DFT results

| Compound | Symmetry | experiment | Functional | Result |
|---|---|---|---|---|
| Li4ScUO6 | C2 | - | r²SCAN+U | Sc 3d PDOS per atom integrated over occupied states 1.2; occupied Sc 3d band center relative to the valence band maximum -3.63 eV; U 6d PDOS per atom integrated over occupied states 1.7; occupied U 6d band center relative to the valence band maximum -4.36 eV; U 5f PDOS per atom integrated over occupied states 2.6; occupied U 5f band center relative to the valence band maximum -1.73 eV |
| Sr2LaSi4 | Immm | - | r2SCAN | reflectance trough wavelength 540 nm; dip reflectance 31 % |
| Mg5Ag4Ga | P4/mmm | - | r2SCAN | optical absorption per unit volume of a small spherical particle in water between 400 and 700 nm 11 μm²/μm³; optical absorption per unit volume of a small spherical particle in water between 700 and 1350 nm 2.0 μm²/μm³ |
| Ta2RuPdSn2 | I-42d | - | r2SCAN | electron density-of-states effective mass 1.4 m0; effective density of states at the conduction band edge at 300 K 4.1e+19 cm⁻³; energy offset of the second conduction band from the first 0.00 eV; hole effective mass mp* 1.4 m0; valence band DOS mass 6.4 m0; effective valence band density of states (300 K) 4.1e+20 cm⁻³ |
| CoO2 | C2/m | - | r²SCAN+U+rVV10 | C46 4.1 GPa |
| La3SbTe2 | Immm | - | HSE06 | calculated bandgap energy 0.00 eV |
| BaPtH6 | R-3m | - | r2SCAN | hole effective mass in the ab plane 1.1 m0; effective mass of holes in the c direction 0.71 m0 |
| Sr4AlIrO8 | P21/c | - | r2SCAN | Ir atomic magnetic moment μ(Ir) 0.81 Bohr magnetons |
| CaAu2Br8 | I422 | - | r²SCAN+rVV10 | shortest Au–Br bond length 2.46 Å; shortest Ca–Br bond length 3.05 Å |
| KLiPtCl6 | P312 | - | r²SCAN+rVV10 | enthalpy of formation -1.38 eV per atom |
| NiPaF6 | Fm-3m | - | r²SCAN+U | spontaneous magnetization 0.24 T |
| AgIn5O8 | F-43m | - | r2SCAN | O 2p PDOS per atom integrated over occupied states 4.9; O 2p-band center vs. EF (occupied states) -3.60 eV |
| Ca2Cu2Ag | C2/c | - | r2SCAN | Ca 3d PDOS at EF (states/eV/Ca atom) 0.39; Cu 3d PDOS at EF (states/eV/Cu atom) 0.064; Ag 4d PDOS at EF (states/eV/Ag atom) 0.029 |
| SrCuInTe3 | P21/m | - | r²SCAN+rVV10 | EFG Vzz (Sr) 1.40 ×10²¹ V/m²; (Vxx − Vyy)/Vzz at the Sr site 0.08; magnitude of the Sr quadrupole coupling constant 10.3 MHz; Sr NQR frequency ν_NQR (highest line) 1.71 MHz; EFG Vzz (Cu) -1.53 ×10²¹ V/m²; (Vxx − Vyy)/Vzz at the Cu site 0.82 |
| Co3CrO8 | C2/m | - | r²SCAN+U+rVV10 | Pugh's ratio B/G 1.99; compressional wave velocity 5.22 km s⁻¹; transverse sound velocity 2.86 km s⁻¹; mean sound speed 3.19 km s⁻¹; characteristic Debye temperature Θ 440 K; lower limit of lattice thermal conductivity 1.3 W/m-K |
| LaAgTe2 | P21/c | - | r²SCAN+rVV10 | mean atomic volume 29.7 Å3/atom |
| YTiRuSi2 | I-4m2 | - | r2SCAN | calculated bandgap energy 0.00 eV |
| Na2CdZn2O4 | C2/m | - | HSE06 | calculated direct gap Eg^dir 2.46 eV; calculated SOC-corrected band gap 2.39 eV |
| trigonal SrGe2 | - | - | r2SCAN | unscreened intraband plasma energy 1.63 eV; lowest of the three principal unscreened plasma energies 1.07 eV; lowest volume plasmon energy Ep 13.06 eV; solar absorptance αs (opaque) 56 %; luminous transmittance of a 10 nm thick film 23 %; width of the photon-energy range with hyperbolic dispersion 0.00 eV |
| InTaSe2 | P-6m2 | - | r2SCAN | ε′(633 nm) 5.7; imaginary part of the relative permittivity at 633 nm 7.5 |
| Y4GeTe2S | P2/m | - | r²SCAN+rVV10 | reflectance at a wavelength of 450 nm 30 %; reflectance at a wavelength of 550 nm 31 %; reflectance at a wavelength of 633 nm 33 %; reflectance at a wavelength of 650 nm 33 % |
| GeO2 | I-4m2 | GeO2 (P42/mnm): volume = 9.26 Å³/atom (diffraction) | r2SCAN | mean atomic volume 17.1 Å3/atom |
| TiPdPtCu | I-4m2 | - | r2SCAN | ρλ figure of merit along the worst transport axis 20.5 ×10⁻¹⁶ Ω m² |
| Fe2Pt5 | C2/c | - | r2SCAN | Bader partial charge averaged over Fe sites 0.95 e; Bader partial charge averaged over Pt sites -0.38 e |